We ran PBE0 on HeSiO2 in I-42d and found that its volume is 12.6 A^3/atom.
When AlGe2Ta5 in I4/mcm is calculated with DFT (PBE), the theoretical band gap E_g is 0.00 eV.
When Ag2IrCl6 in R-3 is calculated with r2SCAN+rVV10, the largest site-resolved magnetic moment is 0.42 μB, the magnetic polarization J is 0.06 T, the abs((N_↑ − N_↓)/(N_↑ + N_↓)) at E_F is 91 % and the ferromagnetic stabilization energy relative to the lowest competing magnetic order is 12 meV per magnetic atom.
When Bi4Ge3Te9 in R-3m is calculated with r2SCAN+rVV10, the theoretical smallest valence-to-conduction band separation at the same k-point is 0.77 eV.
When Ag2GeS3 in Cmc21 is calculated with r2SCANh, the net magnetization is 0.00 μB per atom.
We ran r2SCAN meta-GGA on O4Pb2Pt in Pbam and found that its volume is 16.5 A^3/atom. Experimentally, it has a volume of 16.30 Å³/atom (diffraction).
We ran DFT (PBE) on half-Heusler CuMgSn and found that its net magnetization is 0.00 μB per atom.
We ran r2SCAN meta-GGA on GeNa2O6Re in P2_1/c and found that its crystallographic density D_x is 6.43 g/cc, its formation energy with respect to competing phases is 121 meV/atom, its cohesion energy is 4.87 eV atom⁻¹ and its DOS at E_F is 0.14 per eV per atom.
When Cr3KO8 in C2/m is calculated with HSE06 hybrid DFT, the theoretical smallest valence-to-conduction band separation at the same k-point is 3.17 eV.
We ran HSE06 hybrid DFT on CaF6Sn in Fm-3m and found that its net magnetization is 0.00 μB per atom.
When HgMg3Sm2 in R-3m is calculated with r2SCAN meta-GGA, the ΔH_f is -0.27 eV atom⁻¹.
When HfNbBe2B2 in P63/mmc is calculated with r2SCAN meta-GGA, the bulk modulus K is 209 GPa.
When F4Fe in Cmce is calculated with HSE06 hybrid DFT, the redshift of the HSE06 gap E_g upon FM alignment of the moments is 1.16 eV and the HSE06 electronic gap with all magnetic moments aligned parallel is 1.94 eV.
We ran RPBE on alpha-NaFeO2-type SrHfN2 in R-3m (compare: structure) and found that its bandgap computed using the RPBE functional is 0.42 eV.
We ran HSE06 hybrid DFT on double perovskite BiCs2F6K and found that its theoretical band gap E_g is 6.32 eV.
When RuVO5 in Cmcm is calculated with r2SCAN+U, the ΔH_f is -1.70 eV atom⁻¹.
When CuKNa2O2 in I4mm is calculated with r2SCAN meta-GGA, the ΔH_f is -1.23 eV atom⁻¹.
We ran r2SCAN meta-GGA on BH7NNa in Cc (non-spin-polarized) and found that its ΔH_f is -0.35 eV atom⁻¹.
When BaNiO3-type BaSe3Ti is calculated with r2SCAN meta-GGA, the ΔH_f is -1.75 eV atom⁻¹.
We ran r2SCAN meta-GGA on B6N4O4Pb in C2 and found that its bulk modulus K is 86 GPa.
When KMoNbO6 in Pm is calculated with r2SCAN meta-GGA, the net magnetization is 0.00 μB per atom.
When LiLuPb in Pnma is calculated with r2SCAN meta-GGA, the bulk modulus K is 54 GPa.
When CaSe2Sn in R-3m is calculated with r2SCAN meta-GGA, the net magnetization is 0.00 μB per atom.
We ran r2SCAN meta-GGA on Ba4O9Ta2 in P6_3/m and found that its theoretical band gap E_g is 4.59 eV.
When Au2Hf3 in P4/nmm is calculated with r2SCAN meta-GGA, the net magnetization is 0.00 μB per atom.
When BeGeLi2O4 in I-4 is calculated with HSE06 hybrid DFT, the theoretical band gap E_g is 6.56 eV.
We ran r2SCAN meta-GGA on BeGe2Ni2 in Pnma and found that its modulus of rigidity (G) is 49 GPa and its Young's modulus of elasticity is 132 GPa.
When Mn2MoNbO6 in R3 is calculated with r2SCAN+U, the largest site-resolved magnetic moment is 4.17 μB, the magnetic polarization J is 0.69 T and the ferromagnetic stabilization energy relative to the lowest competing magnetic order is -81 meV per magnetic atom.
We ran r2SCAN meta-GGA on BiKSe2 in C2/c and found that its net magnetization is 0.00 μB per atom.
We ran r2SCAN meta-GGA on RhSn4 in P21/m and found that its volume is 24.4 A^3/atom.
We ran r2SCAN meta-GGA on CsPb6 in Fm-3 and found that its net magnetization is 0.00 μB per atom.
We ran r2SCAN meta-GGA on B2MoZr2 in P4/mbm and found that its volume is 13.8 A^3/atom.